ordered In0.75Ga0.25N (Pm), -0.8% uniaxial strain parallel to [010]
functional: GFN1-xTB (tight binding)
volume: 16 Å³/atom

Al2 B1 N3 (P3m1), at a pressure of 12 GPa
functional: PET-OMAD-S (machine-learned potential)
volume: 9 Å³/atom

Ag1 Co1 (P4/nmm)
functional: PBE
volume: 14 Å³/atom

B3 N2 P1 (Imm2)
functional: LDA
volume: 8 Å³/atom

Al1 Pt3 Sn1 Zn3 (Amm2)
functional: MACE-MPA-0 (machine-learned potential)
volume: 16 Å³/atom

vacancy-ordered double perovskite Cs2SnCl6 (Fm-3m)
functional: PBE
volume: 34 Å³/atom
expt.: volume 30.78 Å³/atom (diffraction)

As1 Pt1 Sr1 (P6_3/mmc), -3.6% uniaxial strain parallel to [1-100]
functional: r2SCAN
volume: 23 Å³/atom

S4 Se2 Ti2 Zr1 (P3m1)
functional: PBE+D3(BJ)
volume: 20 Å³/atom

Co1 Ni1 Ru1 (P2_1/m), (100)-plane biaxial strain: +1.5%
functional: PBEsol
volume: 12 Å³/atom

Ge5SiN8 (I-4), +2.4% biaxial strain in the (001) plane
functional: PBEsol
volume: 11 Å³/atom

zincblende GaN (F-43m), +1.6% uniaxial strain parallel to [001]
functional: PBE
volume: 12 Å³/atom
expt.: unstrained GaN (P63mc): volume 11.52 Å³/atom (diffraction)

luzonite AlGa3As4 (P-43m)
functional: r2SCAN
volume: 23 Å³/atom